Q: What does hybrid DFT (HSE06) give for Ge₃HfO₈ [C2/m, #12]?
A: The computed smallest valence-to-conduction band gap at the same k-point is 3.845 eV.

Task: estimate the DFT (LDA) result for HZO [P4̄m2, #115].
Answer: computed smallest valence-to-conduction band gap at the same k-point 4.252 eV

Q: What does DFT (r2SCAN) give for Al₂BInN₄ [P3m1, #156]?
A: The computed smallest valence-to-conduction band gap at the same k-point is 1.610 eV.

Q: What does DFT-PBE give for monoclinic HfO2 [P21/c] (+3% uniaxial strain along [100])?
A: The computed smallest valence-to-conduction band gap at the same k-point is 3.948 eV.
Measurements on unstrained HfO2 (monoclinic, P21/c) find a smallest direct gap of 5.61 eV (powder, 300 K, diffuse reflectance).